Crystal, Symmetry, Functional, E_form [eV per atom], lab value
Lu10LiNa4CsO18, #12, r²SCAN, -3.2, -
Ba3O7Te2, #13, r²SCAN, -2.2, -
Bi4Pt3, #164, r2SCAN+D4, -0.2, -
Ca2TaP3O12, #70, r²SCAN, -2.9, -
W3NaSi6, #123, r2SCAN+rVV10, -0.2, -
V3HfSr4O12, #229, r2SCAN+U, -3.1, -
SiO2, Cmc21, r2SCAN+rVV10, -3.0, SiO2 (amorphous): formation enthalpy = -903.49 kJ/mol (298.15 K)
MoO3, #189, r²SCAN, -2.0, "MoO3 (Pnma): formation enthalpy = -745.3 kJ/mol, or -1.931 eV/atom (298 K, Kubaschewski thermochemical tables)"
Er4Mg3Si2, P2/m, r²SCAN, -0.4, -
Sr2HgGa, Fm-3m, r²SCAN, -0.5, -
Mg3Ag2Si2, I-42d, r2SCAN+rVV10, 0.0, -
V2SiO4, Pnma, r²SCAN, -2.6, -
LaHf6N9, P-31m, GGA-PBEsol, -1.7, -
Pd5RuTe4, C2, r²SCAN, -0.3, -
Mg3Be8Al6Ge2N16, P-3m1, r²SCAN, -1.2, -
Nb2PbO6, #15, r2SCAN+rVV10, -2.7, -
Zr3SrN4, #12, r²SCAN, -1.7, -
HfPb2S4, #55, r2SCAN+rVV10, -1.1, -
AlPd16Hf6Si6, #225, r²SCAN, -0.8, -
TlTe2, #58, r2SCAN+rVV10, -0.1, -
Zr2Y2O7, #227, GGA-PBEsol, -3.5, "Zr2Y2O7 (Fm-3m): formation enthalpy = -985.18 kcal/mol, or -3.8838 eV/atom (298 K)"
Al6Au2Co5, #139, r²SCAN, -0.5, -
Hf2SrBaO6, #123, r²SCAN, -3.6, -
GaZn2HgAsSe3, #25, r2SCAN+rVV10, -0.5, -